MgCoCl4·8H2O (P-1): theory against experiment

Volume: calculated: r²SCAN+U+rVV10 10.2 Å³/atom | experiment: 10.84 Å³/atom (diffraction)